First-principles data

Sc4CoCu3(110) slab [P4/mmm], 4.5 Å film | HISS | calculated band gap: 0.00 eV
AgZn2Ga [P4/mmm] | HISS | calculated band gap: 0.00 eV
Bi2Se2Te(100) slab [Immm], 6.4 Å film | PBEsol | calculated band gap: 0.00 eV; vs expt.: bulk Bi2Se2Te (alloy, R-3m): band gap = 0.25 eV (ARPES at 10-80 K)
HfTiNbN3(11-20) slab [P3m1], 9.3 Å film | HSEsol+SOC | calculated band gap: 0.00 eV
BaRhZn2(11-20) slab [R3m], 4.4 Å film | SG4 | calculated band gap: 0.00 eV
Pt2S3Se [C2/m], sheet, 2 layers | LDA | calculated band gap: 0.98 eV
Fe4CoAl2 [R-3m] | HSE06 | calculated band gap: 0.00 eV
VNbO4(001) slab [I41/a], 10.1 Å film | HSE06 | calculated band gap: 2.19 eV
ordered Ge0.75Si0.25(110) slab [I-42d], 11.9 Å film, hydrogen-capped | r2SCAN | calculated band gap: 1.22 eV
TlCdSb, thin film exposing the (010) face, about 10 Å thick | optPBE-vdW | calculated band gap: 0.27 eV
Sr2Pd2Ag(100) slab [P4/mbm], 7.4 Å film | LDA | calculated band gap: 0.00 eV
Sr2AcYO4I2 [Amm2] | HSE06 | calculated band gap: 4.27 eV
Hf3AuN [Pm-3m] | HSE06 | calculated band gap: 0.00 eV
W2NiCuAl4 [Pmmm] | HSE06 | calculated band gap: 0.00 eV
Ba2IrO4(001) slab [I4/mmm], 6.6 Å film | TM | calculated band gap: 0.00 eV; vs expt.: Ba2IrO4 (I4/mmm): band gap = 0.11 eV (film, 295 K, optical absorption edge)
In2Te(010) slab [C2/m], 10.9 Å film | r2SCAN | calculated band gap: 0.00 eV
Ti3Zn2Ga(100) slab [Cmmm], 5.9 Å film | PBEsol | calculated band gap: 0.00 eV
NaLiMnI4 [I-4] | r2SCAN | calculated band gap: 3.22 eV
Ta5Sb4 [I4/m], (001) surface, 3.5 Å film | HISS | calculated band gap: 0.00 eV
Zr6GeSb2(10-10) slab [P-62m], 19.5 Å film | BEEF-vdW | calculated band gap: 0.00 eV
ScPd, (110) film, about 9 Å thick, with Y for the outermost Sc | HSE06 | calculated band gap: 0.00 eV
Y2NiZn, thin film exposing the (110) face, about 10 Å thick, with Lu for the outermost Y | PBEsol | calculated band gap: 0.00 eV
BaPdIn(001) slab [P213], 10.7 Å film | HSE06 | calculated band gap: 0.00 eV
TiMn2Ga3, (100) film, about 8 Å thick ({110} on the underlying tetragonal axes) | PBEsol+DMFT | calculated band gap: 0.00 eV
Au2Cu2Sn [P4/mbm], (100) surface, 13.8 Å film | PBEsol | calculated band gap: 0.00 eV
Sr2Pd2Au2As2BiSb [Imma] | PBEsol | calculated band gap: 0.00 eV
YScCSe(11-20) slab [P63mc], 3.6 Å film | r2SCAN | calculated band gap: 1.70 eV
Ca5Au4In [P4/mmm] | HSE06 | calculated band gap: 0.00 eV
SrMgPdGe2 [I-4m2] | HSE06 | calculated band gap: 0.00 eV
MgTi2Ir2, thin film exposing the (101) face, about 11 Å thick (on the ordered crystal's own axes), with Rh for the outermost Ir | HSE06 | calculated band gap: 0.00 eV
Ba4N2HBr(11-20) slab [R-3m], 6.0 Å film | HISS | calculated band gap: 1.62 eV
Sc2ZrAl5 [I4/mmm] | PBEsol | calculated band gap: 0.00 eV